Calculated properties

| Crystal | Symmetry | System | Theory | Remark | Result | experiment |
|---|---|---|---|---|---|---|
| SiNbN₂ | P3m1, no. 156 | - | MACE-MPA-0 (machine-learned potential) | - | formation energy -0.79 eV/atom | - |
| rhombohedral dibismuth triselenide | R3̄m, no. 166 | ε_biax = +1% in the (0001) plane | optB88-vdW | - | volume 30.6 Å³/atom | unstrained Bi2Se3 (R-3m): volume = 28.38 Å³/atom (diffraction) |
| FeTaS4 | Cmmm | -0.5% biaxial strain in the (001) plane | PBE | - | density of states within about 0.4 eV of the Fermi level 0.635 states/eV per atom; largest spin moment on one atom 1.255 μB; energy relative to the unstrained cell 0.542 meV/atom; mean in-plane stress, positive in tension -0.848 GPa | - |
| NbCr2Si6 | C222 | - | PBEsol | - | density of states within about 0.2 eV of the Fermi level 0.436 states/eV per atom | - |
| B₂NP | P3m1, no. 156 | ε_biax = +1% in the (112̄0) plane | PBE | - | lattice constant a 2.916 Å; lattice constant c 4.920 Å; density 3.072 g/cm³; mean distance to the nearest neighbour 1.706 Å; shortest distance from P to its first shell of neighbours 1.858 Å; longest distance from P to its first shell of neighbours 2.001 Å | - |
| Ru₂Ni₆GeSi₃ | Pm, no. 6 | - | SevenNet-l3i5 (machine-learned potential) | without LO-TO splitting | highest zone-center phonon frequency 393 cm-1 | - |
| W₂MoSi₆ | C222, no. 21 | ε_biax = +0.5% in the (010) plane | PBEsol | - | volume 13.4 Å³/atom | - |
| potassium acid fluoride | I4/mcm, no. 140 | ε_biax = +2.4% in the (110) plane | PBE | - | volume 14.8 Å³/atom | unstrained KHF2 (I4/mcm): volume = 13.68 Å³/atom (diffraction) |
| In₂GaAlSb₄ | P3m1, no. 156 | ε_biax = +2.4% in the (0001) plane | PET-MAD-S 1.6 (machine-learned potential) | - | lowest optical phonon at the zone centre (negative if imaginary) 31.17 cm⁻¹ | - |
| Ti₂AgCu | P4mm, no. 99 | shear strain of +3.38% between the [001] and [100] directions | PBE | - | density of states within about 0.2 eV of the Fermi level 0.610 states/eV per atom; mean Fermi velocity 3.576 10⁵ m/s; energy relative to the unstrained cell 4.664 meV/atom; shear stress 2.768 GPa | - |
| A-type lutetium sesquioxide | P3̄m1, no. 164 | - | PBE | - | density 10.07 g/cm³; mean distance to the nearest neighbour 2.242 Å; lattice constant a 3.603 Å; lattice constant c 5.834 Å; shortest distance from Lu to another atom 2.168 Å | Lu2O3 (bcc, Ia-3): density = 9.42 g/cm³ |
| LuNi2B | P6222 | - | PBE | - | net magnetic moment 0.00 μB/atom | - |
| TiSnSe₄ | P2/m, no. 10 | ε_biax = -3% in the (100) plane | r2SCAN+D3(BJ) | - | volume 23.6 Å³/atom | - |
| NaAlH4 | I41/a | - | WC | - | calculated smallest direct gap 4.603 eV | - |
| WO₂Cl | P4/mmm, no. 123 | ε_biax = +0.8% in the (001) plane | PET-OMat-S (machine-learned potential) | - | energy relative to the unstrained cell 3.433 meV/atom; mean in-plane stress, positive in tension 3.591 GPa | - |
| Mg₃Se₂S | Cmc2₁, no. 36 | ε_biax = +1.5% in the (010) plane | PBEsol | - | hole mass (harmonic mean over directions) 0.595 m_e; energy relative to the unstrained cell 2.252 meV/atom; mean in-plane stress, positive in tension 0.993 GPa | - |
| Bi2PtSnO6 | R-3 | - | SevenNet-0 (machine-learned potential) | - | lowest optical phonon at the zone centre (negative if imaginary) -99.71 cm⁻¹ | - |
| PbSnZr₂O₆ | P4/mmm, no. 123 | - | optB88-vdW | doubtful | mean electron effective mass 0.27 m_e | - |
| YSc₂AlN₄ | Cm, no. 8 | ε_biax = +1% in the (001) plane | PBEsol | - | energy relative to the unstrained cell 2.871 meV/atom; mean in-plane stress, positive in tension 3.747 GPa | - |
| Ge₂Pb₃C₃Sn₂ | P3m1, no. 156 | - | MS2 | - | density of states within about 0.2 eV of the Fermi level 0.456 states/eV per atom | - |
| CoNi₂Cu | P2/m, no. 10 | uniaxial strain ∥ [010]: -2.4% | PBE | - | density of states within about 0.2 eV of the Fermi level 1.248 states/eV per atom; mean Fermi velocity 2.507 10⁵ m/s; spin polarisation near the Fermi level -70.41 %; largest spin moment on one atom 1.654 μB | - |
| CsKAgSbCl₆ | F4̄3m, no. 216 | - | HSE06@PBE | - | calculated band gap 2.22 eV | - |
| ZnSnGe₂O₄ | I4mm, no. 107 | - | rev-vdW-DF2 | - | density 5.479 g/cm³; mean distance to the nearest neighbour 2.071 Å; lattice constant a 3.701 Å; lattice constant c 17.41 Å; mean distance from the Zn site to its 4 nearest neighbours 2.033 Å | - |
| Ag | Fm-3m | - | PBEsol | - | volume 16.6 Å³/atom | volume = 17.05 Å³/atom (293 K, diffraction) |
| Ba₄Y₂ScGaSe₁₀ | Cm, no. 8 | - | PBEsol | - | volume 28.3 Å³/atom | - |
| Pb2ZrTiO6 | I4/m | - | r2SCAN | - | calculated band gap 2.48 eV | - |
| SnSi₂Ge₃ | P3m1, no. 156 | uniaxial strain ∥ [0001]: -0.5% | SevenNet-l3i5 (machine-learned potential) | - | lowest optical phonon at the zone centre (negative if imaginary) 53.51 cm⁻¹ | - |
| zinc-blende copper monochloride | F4̄3m, no. 216 | under biaxial strain of +1.5% in the (110) plane, other dimensions fixed | revPBE | - | calculated band gap 0.56 eV | unstrained CuCl (F-43m): band gap = 3.4 eV (4 K) |
| TiTa₂NbC₄ | Cmmm, no. 65 | ε_biax = +0.8% in the (001) plane | LDA | - | volume 10.7 Å³/atom | - |
| WTiSi₂ | Imm2, no. 44 | uniaxial strain ∥ [001]: -0.5% | PBEsol | - | lattice constant a 3.089 Å; lattice constant b 7.853 Å; lattice constant c 4.745 Å; density 8.305 g/cm³; mean distance to the nearest neighbour 2.566 Å; shortest distance from W to its first shell of neighbours 2.563 Å | - |
| La₃Pb | Pm3̄m, no. 221 | - | r2SCAN+D3(BJ) | doubtful | mean Fermi velocity 3.241 10⁵ m/s | - |
| Li₂CdMn₃O₈ | R3̄m, no. 166 | - | PBE | - | lowest optical phonon at the zone centre (negative if imaginary) 89.24 cm⁻¹ | - |